Within DFT (r2SCAN), tetragonal BaVC [P4/nmm] (remark: the magnetic order is undecided) is found to have a maximum local magnetic moment of 0.21 μB, a volume magnetization μ0M of 0.00 T, an unsigned degree of spin polarisation at EF of 0.00 % and an E(lowest non-FM order) − E(FM) of 0.0 meV per magnetic atom.

Within DFT (r2SCAN), monoclinic La5YGe4 [Cc] (remark: the magnetic order is undecided) is found to have a maximum local magnetic moment of 0.10 μB, a volume magnetization μ0M of 0.00 T and an unsigned degree of spin polarisation at EF of 4 %.

Within r2SCAN+rVV10, tetragonal Ba3Mn2As2Te2 [I4/mmm] is found to have a maximum local magnetic moment of 3.94 μB, a volume magnetization μ0M of 0.00 T and an E(lowest non-FM order) − E(FM) of -445 meV per magnetic atom.

orthorhombic distrontium cuprate [Immm] was studied in DFT (r2SCAN), where its maximum local magnetic moment equals 0.46 μB, its volume magnetization μ0M equals 0.00 T and its E(lowest non-FM order) − E(FM) equals -75 meV per magnetic atom. When it is measured, the ordered moment is 0.06 μB (orthorhombic chain cuprate, single crystal, for Cu, muon spin rotation and neutron diffraction).

orthorhombic Zn2CrS4 [Pnnm] was studied in r2SCAN+rVV10, where its maximum local magnetic moment equals 2.60 μB, its volume magnetization μ0M equals 0.18 T and its E(lowest non-FM order) − E(FM) equals 15 meV per magnetic atom.

Within DFT (r2SCAN), cubic FeNbTe [F-43m] is found to have a maximum local magnetic moment of 0.87 μB, a volume magnetization μ0M of 0.17 T, an unsigned degree of spin polarisation at EF of 70 % and an E(lowest non-FM order) − E(FM) of 26 meV per magnetic atom.

tetragonal FeCo5In2N2 [I4/mmm] was studied in DFT (r2SCAN), where its maximum local magnetic moment equals 2.23 μB, its volume magnetization μ0M equals 0.78 T, its unsigned degree of spin polarisation at EF equals 26 % and its E(lowest non-FM order) − E(FM) equals 53 meV per magnetic atom.

orthorhombic CaMnGeO4 [Pnma] was studied in r2SCAN+U+rVV10, where its maximum local magnetic moment equals 4.27 μB, its volume magnetization μ0M equals 0.00 T and its E(lowest non-FM order) − E(FM) equals -4.2 meV per magnetic atom.

orthorhombic Sr2V2O5 [Ama2] was studied in r2SCAN+U (remark: the magnetic order is undecided), where its maximum local magnetic moment equals 1.47 μB, its volume magnetization μ0M equals 0.19 T and its E(lowest non-FM order) − E(FM) equals -25 meV per magnetic atom.

Within DFT (r2SCAN), hexagonal Zr6MnBi2 [P-62m] is found to have a maximum local magnetic moment of 3.02 μB, a volume magnetization μ0M of 0.00 T, an unsigned degree of spin polarisation at EF of 0.00 % and an E(lowest non-FM order) − E(FM) of -15 meV per magnetic atom.

trigonal InNbTe3 [P3] was studied in r2SCAN+rVV10 (remark: the magnetic order is undecided), where its maximum local magnetic moment equals 0.62 μB, its volume magnetization μ0M equals 0.05 T, its unsigned degree of spin polarisation at EF equals 22 % and its E(lowest non-FM order) − E(FM) equals 0.0 meV per magnetic atom.

Within DFT (r2SCAN), rhombohedral MnAlO2 [R-3m] (remark: the magnetic order is undecided) is found to have a maximum local magnetic moment of 3.16 μB and a volume magnetization μ0M of 0.00 T.

Within DFT (r2SCAN), cubic Cr3Pd [Pm-3n] is found to have a maximum local magnetic moment of 2.96 μB, a volume magnetization μ0M of 0.00 T, an unsigned degree of spin polarisation at EF of 0.00 % and an E(lowest non-FM order) − E(FM) of -478.5 meV per magnetic atom.

Within DFT (r2SCAN), hexagonal Cu3ZrO5 [P6_3/mmc] (remark: the magnetic order is undecided) is found to have a maximum local magnetic moment of 0.06 μB, a volume magnetization μ0M of 0.02 T, an unsigned degree of spin polarisation at EF of 20 % and an E(lowest non-FM order) − E(FM) of 1 meV per magnetic atom.

triclinic Cu2Ga2O5 [P-1] was studied in DFT (r2SCAN), where its maximum local magnetic moment equals 0.60 μB, its volume magnetization μ0M equals 0.00 T and its E(lowest non-FM order) − E(FM) equals -44 meV per magnetic atom.

tetragonal V4O5 [I4/m] was studied in hybrid DFT (HSE06), where its maximum local magnetic moment equals 1.78 μB, its volume magnetization μ0M equals 0.00 T and its E(lowest non-FM order) − E(FM) equals -259 meV per magnetic atom.

tetragonal Cs2TlMnCl6 [P4/mmm] was studied in r2SCAN+rVV10, where its maximum local magnetic moment equals 4.18 μB, its volume magnetization μ0M equals 0.00 T, its unsigned degree of spin polarisation at EF equals 0.00 % and its E(lowest non-FM order) − E(FM) equals -11 meV per magnetic atom.

Within r2SCAN+rVV10, monoclinic CuPdP2O7 [Cc] is found to have a maximum local magnetic moment of 0.72 μB, a volume magnetization μ0M of 0.00 T and an E(lowest non-FM order) − E(FM) of -1.3 meV per magnetic atom.

tetragonal MnFe2Ir [P4/mmm] was studied in DFT (r2SCAN), where its maximum local magnetic moment equals 3.66 μB, its volume magnetization μ0M equals 0.42 T, its unsigned degree of spin polarisation at EF equals 66 % and its E(lowest non-FM order) − E(FM) equals -198.4 meV per magnetic atom.

LiMnC [P4/nmm] was studied in DFT (PBEsol) (remark: the magnetic order is undecided), where its maximum local magnetic moment equals 0.73 μB, its volume magnetization μ0M equals 0.30 T, its unsigned degree of spin polarisation at EF equals 29 % and its E(lowest non-FM order) − E(FM) equals 0.0 meV per magnetic atom.

Within r2SCAN+U, orthorhombic Ni3HfO5 [Cmcm] is found to have a maximum local magnetic moment of 1.67 μB, a volume magnetization μ0M of 0.00 T and an E(lowest non-FM order) − E(FM) of -65.9 meV per magnetic atom.

monoclinic Ni2Au2Se5 [P2_1/c] was studied in r2SCAN+rVV10 (remark: the magnetic order is undecided), where its maximum local magnetic moment equals 0.71 μB, its volume magnetization μ0M equals 0.02 T and its unsigned degree of spin polarisation at EF equals 30 %.

Within DFT (r2SCAN), triclinic Li2Mn2GaTe5 [P1] is found to have a maximum local magnetic moment of 4.25 μB, a volume magnetization μ0M of 0.34 T, an unsigned degree of spin polarisation at EF of 100 % and an E(lowest non-FM order) − E(FM) of 32 meV per magnetic atom.

hexagonal Ta2Mn3Ge [P6_3/mmc] was studied in DFT (r2SCAN), where its maximum local magnetic moment equals 2.18 μB, its volume magnetization μ0M equals 0.00 T, its unsigned degree of spin polarisation at EF equals 0.00 % and its E(lowest non-FM order) − E(FM) equals -37.7 meV per magnetic atom.